First-principles data

We ran HSE06 fit to orders, Monte Carlo on orthorhombic La2CoO4 (transition: Néel) and found that its T_N from exchange constants fitted to HSE06 energies of spin configurations is 109 K. Measurements on La2CoO4 (Cmce) find a Néel temperature of 275 K (on a single crystal).
When the (001) surface of Tl2CoF4 (space group I4/mmm, #139) is calculated with DFT-r2SCAN, the surface formation energy is 0.11 J/m2.
When Tb3Cu4Sn4 (space group Immm, #71) is calculated with r²SCAN+rVV10, the bulk elastic modulus is 94 GPa.
We ran DFT-r2SCAN on the (023) surface of Pd5P (space group C2/m) and found that its work function is 4.94 eV.
We ran DFT-r2SCAN on the (2-1-12) surface of Ti4VGe3 (space group P-31m, #162) and found that its surface formation energy is 1.96 J/m2.
We ran DFT-r2SCAN on K2PO3F (space group Pnma, #62) and found that its net magnetization is 0.00 μB/atom.
When EuNiIn4 (space group Cmcm, #63) is calculated with DFT-r2SCAN, the net magnetization is 0.00 μB/atom.
We ran PBEsol+DMFT at 600 K with a fixed double counting on Fe3Ir5 (space group Cmmm, #65) and found that its spectral weight on magnetic ions normalised to the total at the poorer edge of the DMFT energy gap, assigned 0 if there is no gap or a broad band sets it is 0.00 %.
When phi-Mn3Al10 is calculated with PBEsol+DMFT at 600 K with a fixed double counting, paramagnetic, the theoretical paramagnetic-phase band gap from dynamical mean-field theory is 0.0 eV, the effective mass enhancement from dynamical mean-field theory is 2.25, the γ_DMFT per f.u. is 73.1 mJ/(mol K²), the instantaneous on-site magnetic moment m_inst (DMFT) is 2.187 μB and the local magnetic moment at long times in dynamical mean-field theory is 1.09 μB.
We ran DFT-r2SCAN on LiAsO3 (space group R3c, #161) and found that its formation energy from the elements is -1.57 eV per atom.
When NaLiZnTe2 (space group I-4m2) is calculated with r²SCAN+rVV10, the formation energy from the elements is -0.84 eV per atom.
When Sr2CaF6 (space group I4/mmm) is calculated with DFT-r2SCAN, the V/N is 15.2 A^3/atom.
When Cd4MnS5 (space group R3m, #160) is calculated with DFT-HSE06, the theoretical direct band gap is 2.29 eV.
We ran PBEsol+DMFT at 600 K with a fixed double counting on TiMo3Mn2B4 (space group Amm2, #38) and found that its spectral weight on magnetic ions normalised to the total at the poorer edge of the DMFT energy gap, assigned 0 if there is no gap or a broad band sets it is 0.00 %.
We ran r²SCAN+rVV10 on the (131) surface of Sm4InSe2 (space group Cmcm, #63) and found that its surface formation energy is 1.02 J/m2.
We ran DFT-r2SCAN on the (102) surface of HfTiO4 (space group P2_12_12, #18) and found that its surface formation energy is 1.21 J/m2.
We ran DFT-HSE06 on NiGeO2 (space group Pnma, #62) and found that its formation energy from the elements is -1.25 eV per atom.
When Hf3ZrC2 (space group R-3m, #166) is calculated with DFT-r2SCAN, the D_calc is 10.87 g/cm3, the formation energy ΔE_cp relative to the most competing phases is 44 meV/atom, the cohesive energy E_c is 7.40 eV per atom and the DOS at E_F is 0.57 per eV per atom.
We ran G₀W₀@HSE06 with spin-orbit coupling on Cs2ZnTe (space group Fm-3m) and found that its E_inv (G0W0, negative for inverted bands) is 3.37 eV and its energy margin of the topological classification (G0W0) is 3.37 eV.
We ran r²SCAN+rVV10 on GeAs2S6 (space group R3, #146) and found that its bulk elastic modulus is 25 GPa.
When BaFe2H6 (space group P6/mmm, #191) is calculated with DFT-r2SCAN, the formation energy from the elements is -0.26 eV per atom.
When RuSn (space group P2_13, #198) is calculated with DFT-r2SCAN, the formation energy from the elements is -0.04 eV per atom.
When LiAs (space group P2_1/c, #14) is calculated with DFT-r2SCAN, the D_calc is 3.76 g/cm3, the formation energy ΔE_cp relative to the most competing phases is -7 meV/atom and the cohesive energy E_c is 2.80 eV per atom. Measurements on LiAs (P21/c) find a density of 3.77 g/cm³ (monoclinic, X-ray).
We ran DFT-r2SCAN on Zr3Al3C5 (space group P6_3/mmc, #194) and found that its net magnetization is 0.00 μB/atom.